Calculated properties

| formula | space group | case | functional | remark | theoretical band gap E_g [eV] | measured |
|---|---|---|---|---|---|---|
| ScAuGe | P6₃mc, no. 186 | +1% [112̄0] uniaxial strain, lateral dimensions fixed | HSE06 | - | 0.00 | - |
| alpha-WSnO₄ | - | +0.75% equibiaxial strain in (100) | HSE06 | doubtful: two programs disagree under PBEsol | 2.45 | unstrained WSnO4 (α, Pnna): band gap = 1.7 eV (approximate) |
| MgIn₃Sc₄Ni₂ | Amm2, no. 38 | - | HSE12s | - | 0.00 | - |
| Na₃H₂F | I4/mmm, no. 139 | - | HISS | - | 5.71 | - |
| Al5As4Sb | Imm2 | on the lattice of Ga5As4Sb | MN15 | - | 2.82 | - |
| LaSc₃O₆ | R3, no. 146 | - | HSE06 | - | 6.06 | - |
| Hf₃Te₂ | I4/mmm, no. 139 | biaxially strained by +1.5% in the (001) plane, cell otherwise fixed | r2SCAN+D3(BJ) | - | 0.00 | - |
| Sr₂Cu₂Zn | Immm, no. 71 | - | BEEF-vdW | - | 0.00 | - |
| MgIn2Se4 | I-42m | - | GGA-PBEsol | - | 0.96 | - |
| cubic barium difluoride | Fm3̄m, no. 225 | biaxially strained by -3% in the (001) plane, cell otherwise fixed | PBE0 | - | 9.89 | unstrained BaF2 (Fm-3m): band gap = 10.6 eV (probably a direct gap, at 298 K, by two-photon absorption) |
| YAl2N3 | Cmc21 | - | HISS | - | 3.99 | - |
| Sc₂IrAg | Fm3̄m, no. 225 | - | HSEsol | - | 0.00 | - |
| zinc-blende boron nitride | - | -1.5% [111] uniaxial strain, lateral dimensions fixed | PBE0-1/3 | - | 7.22 | unstrained BN (zincblende, F-43m): band gap = 6.4 eV (300 K) |
| LiMgPdSn | F4̄3m, no. 216 | - | revTPSS | - | 0.00 | - |
| K2PtS2 | Immm | - | CAM-B3LYP | - | 5.51 | - |
| beryllia (BeO) | P4₂/mnm, no. 136 | +4.5% [100] uniaxial strain, lateral dimensions fixed | HISS | - | 9.90 | unstrained BeO (P63mc): band gap = 10.6 eV |